DFT results

crystal; space group; system; experimental value; theory; computed smallest valence-to-conduction band gap at the same k-point [eV]
Cs2HgCl4; P21; -1.6% biaxial strain in the (010) plane; -; GLLB-SC; 5.373
AlInYN₃; P3m1, No. 156; -; -; RPBE; 1.869
ordered InSe₀.₅S₀.₅; R3m, No. 160; -; -; HSE06@PBE; 1.195
cubic perovskite SnBaO₃; -; -; smallest direct gap = 3.5 eV (cubic perovskite, approximate); DFT-LDA; 0.783
ZnSiO₃ ilmenite; -; -; -; HSE06@PBE; 5.613
ordered Al₁.₅Ga₀.₅S₃; R3, No. 146; under uniaxial strain of +2.25% in the [0001] direction; -; GW (G0W0@PBE); 2.863
Sc₂O₃; R3̄c, No. 167; -; Sc2O3 (Ia-3): band gap = 6.0 eV (approximate); HSE03; 5.935
PbSi₅N₈; R3̄m, No. 166; -; -; GGA-PBEsol; 1.036
Mg2ZrTiS6; R3; -3% uniaxial strain along [11-20], other dimensions held; -; HSEsol; 2.172
monoclinic HfO2; P21/c; -; smallest direct gap = 5.61 eV (monoclinic, powder, 300 K, diffuse reflectance); revTPSS; 4.107
ordered In₀.₂₅Ga₀.₇₅Se; Cm, No. 8; -; -; optB88-vdW; 0.625
Rb₃Cs₃O₂Br₂; Fmmm, No. 69; (001) in-plane biaxial strain of +3%; -; PBE0@PBE; 2.238
InGaAl2P4; R3m; -1% biaxial strain in the (0001) plane; -; HSE06 hybrid DFT; 2.307
ZrSi2O6; C222; at 12 GPa; -; HSE06 hybrid DFT; 6.103
ScGaLu₂O₆; P6̄m2, No. 187; using the Lu₂GaAlO₆ cell parameters; -; GGA-PBEsol; 2.826
Cu₄Na₂S₃; C2/m, No. 12; (010) in-plane biaxial strain of -2.4%; -; r2SCAN+rVV10; 0.292